DFT results

InGaAl4P6 (Cm, monoclinic) was studied in PET-OMAD-S (machine-learned potential), where its B0 equals 79 GPa.
Within PET-OMAD-S (machine-learned potential), the NbSiC2 (11-20) surface (R3m, rhombohedral) (8.0 Å thick layer) is found to have an E_surf of 1.96 J/m2.
The (001) surface of BiS2 (C2/m) (13.2 Å film) was studied in PET-MAD-S 1.6 (machine-learned potential), where its E_surf equals 0.16 J/m2.
Within DFT-r2SCAN, the ordered Mg0.25Zn0.75O (11-20) surface (R-3m, rhombohedral) (7.6 Å thick layer) (remark: doubtful: it includes the strain energy of another functional's geometry) is found to have an E_surf of 1.93 J/m2.
Experimentally, Cs2PtI6 (Fm-3m) has an optical gap of 1.3 eV (powder, UV-vis-NIR with integrating sphere). vacancy-ordered double perovskite Cs2PtI6 was studied in HSEsol, where its calculated max. energy gap near EF equals 1.148 eV and its calculated HOMO-LUMO gap equals 1.148 eV.
The neutral O vacancy (V_{O}) (next to 2 Ge and 1 Sn) in ordered Sn0.5Ge0.5O2 (Pnc2, orthorhombic) (24-atom simulation cell, with respect to the elemental phases) was studied in MACE-MPA-0 (machine-learned potential), where its ΔEf equals 3.95 eV.
the Nb3AsP2 (010) surface (Imm2, orthorhombic) (10.1 Å thick layer) was studied in DFT-PBE, where its calculated band gap equals 0.00 eV.
In the lab, ZrO2 (Fm-3m) shows a volume of 10.99 Å³/atom (diffraction). Within SevenNet-l3i5 (machine-learned potential), cubic ZrO2 (Fm-3m, cubic) is found to have a cell volume per atom of 11.4 Å^3/atom.
the NiCo2SiGe (11-20) surface (P-6m2, hexagonal) (7.6 Å thick layer) was studied in DFT-PBEsol, where its DOS within ~0.2 eV of EF equals 1.101 states/eV per atom.
Within MS2, the NaAlGe (100) surface (P4/nmm, tetragonal) (8.4 Å thick layer) (remark: doubtful: it includes the strain energy of another functional's geometry) is found to have an E_surf of 0.63 J/m2.
Na-site Mg (Mg_{Na}) (site 1 of 3) in Na4TiP2O9 (Cmme, orthorhombic) (substitution level 1/8) was studied in DFT-PBEsol, where its net spin magnetisation per cell equals 1 Bohr magnetons and its largest local magnetic moment (spin contribution) equals 0.377 Bohr magnetons.
The neutral vanadium vacancy (Vac_{V}) in TiVSi4 (P2/c, monoclinic) (24 atoms/cell) was studied in WC, where its DOS within ~0.4 eV of EF equals 0.378 states/eV per atom.
A two-dimensional (2D) nanosheet of BO2N (Pmm2, orthorhombic) (1 ML) was studied in SevenNet-0+D3(BJ) (machine-learned potential), where its cleavage energy equals 0.09 J/m2.
In the lab, NaBiS2 (alloy, Fm-3m) shows a band gap of 1.4 eV (nanostructure, optical absorption). Within DFT (LDA), the (11-20) surface of NaBiS2 (R-3m) (4.0 Å film) is found to have a calculated smallest direct gap of 2.402 eV.
the Fe2CoPd (001) surface (Cmcm, orthorhombic) (8.1 Å thick layer) was studied in EAM (force field), where its E_surf equals 1.65 J/m2.
Within DFT-r2SCAN, a neutral Al-on-P antisite defect (Al_{P}) in ordered AlAs0.25P0.75 (P-43m, cubic) (32 atoms/cell) is found to have a largest local magnetic moment (spin contribution) of 0.185 Bohr magnetons.